DFT results

## AlN in Fm-3m, +3.6% shear strain between [110] and [001]
TASK results
theoretical minimum direct band gap: 7.299 eV
experimental value: AlN (F-43m): smallest direct gap 5.93 eV (film, spectroscopic ellipsometry)

## ScY2AlO6 in C2/m, on the lattice of ScIn2AlO6
SG4 results
theoretical minimum direct band gap: 4.143 eV

## α-B in R-3m, -0.75% uniaxial strain along [11-20]
HSE06 results
theoretical minimum direct band gap: 2.483 eV
experimental value: B (amorphous): smallest direct gap 2.08 eV (298 K, onset of direct absorption, tentative assignment, 0.37 um film, optical absorption)

## zinc aluminum tin nitride ZnAl2SnN4 in Pm
QSGW results
theoretical minimum direct band gap: 3.075 eV

## InAlSTe in Pm
HSE06 results
theoretical minimum direct band gap: 1.956 eV

## half-Heusler NbIrGe
AK13 results
theoretical minimum direct band gap: 1.279 eV

## copper mercury thallium telluride CuHgTlTe3 in Cm
B3PW91 results
remark: doubtful: the k-mesh, or the interpolation on it, may be too coarse
theoretical minimum direct band gap: 0.196 eV

## indium aluminum gallium sulfide In2AlGaS4 in C2
HSE06 results
theoretical minimum direct band gap: 2.137 eV

## Ba3In2As3P in C2, at a pressure of 3 GPa
HISS results
theoretical minimum direct band gap: 1.790 eV

## barium orthosilicate (Ba2SiO4) in I4/mmm
r²SCAN results
theoretical minimum direct band gap: 3.689 eV

## HfPt2S4Se2 in P-3m1
r²SCAN results
theoretical minimum direct band gap: 1.255 eV

## Ca3Li2Zn2P4 in P-3m1
PBEsol results
theoretical minimum direct band gap: 0.622 eV

## β-white phosphorus, at a pressure of 1 GPa
HSE06+D3(BJ) results
theoretical minimum direct band gap: 3.037 eV
experimental value: P (fibrous red phosphorus, P-1) at ambient pressure: band gap 1.9 eV

## magnesium silicide (Mg2Si) in Fm-3m, ε = -3.6% along [001], all other strain components zero
HSE06 results
theoretical minimum direct band gap: 2.660 eV
energy relative to the unstrained structure: 11.45 meV per atom
uniaxial stress (+ tensile, − compressive): -4.939 GPa
experimental value: unstrained Mg2Si (fluorite, Fm-3m): smallest direct gap 2.1 eV (Γ15 to Γ1 transition, from optical spectra)

## CsSbO2 in C2/c
DD-PBE0 results
theoretical minimum direct band gap: 4.311 eV

## Al3P2Sb in I-4m2, ε_[001] = +2%, uniaxial
HSE06 results
theoretical minimum direct band gap: 1.857 eV

## magnesium tin selenide Mg2SnSe4 in I-42m
HSE06 results
theoretical minimum direct band gap: 2.743 eV
mh* (harmonic average over directions): 0.610 m_e
Hill shear modulus: 12.47 GPa
VRH Young's modulus: 32.21 GPa
second-order elastic constant C11: 35.30 GPa
second-order elastic constant C12: 16.10 GPa

## LiSr2NS in P4/mmm
HSE06 results
theoretical minimum direct band gap: 1.417 eV
median optical transition energy: 6.205 eV

## indium gallium aluminum arsenide InGa2AlAs4 in Pmm2
r2SCAN+D3(BJ) results
theoretical minimum direct band gap: 1.044 eV

## HfTi3Si2C6 in P3m1, (0001) plane strained biaxially by +1.5%
GLLB-SC results
theoretical minimum direct band gap: 1.936 eV

## copper indium gallium oxide Cu2InGaO4 in C2/m
LC-ωPBE+SOC results
theoretical minimum direct band gap: 7.654 eV

## SrYInSnO6 in R3
DD-PBE0 results
theoretical minimum direct band gap: 4.879 eV

## B2NP in Pmn21, ε_[010] = -1.5%, uniaxial
PBEsol results
theoretical minimum direct band gap: 0.620 eV

## SrCaNI in R-3m
HSE06 results
theoretical minimum direct band gap: 3.179 eV